Simulation summary

At the PET-OMat-S (machine-learned potential) level, cubic SrCl2 (at 1.5 GPa) shows a direction-averaged lattice contribution to the thermal conductivity at room temperature of 2.953 W/m-K and an isotopically pure lattice thermal conductivity κ_pure at room temperature, averaged over x, y and z of 2.975 W/m-K. In the lab, SrCl2 (Fm-3m) at ambient pressure shows a thermal conductivity of 2.11 W/(m K) (ceramic, 300 K, hot-pressed, impure, corrected for 3 vol% TiO2 opacifier).
At the PET-OMAD-S (machine-learned potential) level, Mg4Ag3AuSb4 [#215] shows a shear sound speed (polycrystalline) of 1.555 km s⁻¹ and a θ_D from the mean sound velocity of 185.1 K.
At the DFT-PBEsol level, TaTiCo6 [P-6m2] shows a mass density of 10.69 g cm⁻³, a mean nearest-neighbour distance of 2.442 Å, an a-axis lattice constant of 5.065 Å, a cell length c of 4.071 Å and a mean Ti-site bond distance (CN = 12) of 2.537 Å.
According to DFT (r2SCAN), CuWMoAl [#216] has an elastic stiffness coefficient c44 of 106.7 GPa, a direction-averaged Drude plasma frequency of 5.419 eV, a directionally averaged resistivity–mean free path product of 10.08 10⁻¹⁶ Ω m² and a Hill-averaged Poisson ratio of 0.382.
At the PET-OMAD-S (machine-learned potential) level, rocksalt PbSe shows an average volume per atom of 28.4 Å³ per atom. When it is measured, the volume is 28.71 Å³/atom (diffraction).
According to SCAN, GaAl3N4 [#115] (+3% uniaxial strain along [001]) has an average volume per atom of 10.7 Å³ per atom.
At the DFT-PBEsol level, GaAlSb2 [#115] (at 6 GPa) shows a calculated E_g^dir of 0.732 eV.
According to PBE0, antifluorite K2O has a calculated E_g^dir of 4.425 eV.
At the DFT-PBEsol level, W2N [#141] (on the lattice of Ti2N) shows a ρλ along the c-axis of 6.618 10⁻¹⁶ Ω m².
At the PET-OMAD-S (machine-learned potential) level, Na [#229] (at 4 GPa) shows an average volume per atom of 27.0 Å³ per atom. In the lab, Na (Im-3m) at ambient pressure shows a volume of 37.98 Å³/atom (78 K, diffraction).
At the DFT (r2SCAN) level, HfCl2 [#225] shows a formation energy of -0.95 eV per atom.
According to DFT-PBEsol, cubic V3Si has a mass density of 5.970 g cm⁻³, a mean nearest-neighbour distance of 2.394 Å, an a-axis lattice constant of 4.652 Å and a mean Si-site bond distance (CN = 12) of 2.600 Å. In the lab, it shows a density of 5.74 g/cm³ (specific gravity) and a = 4.712 Å.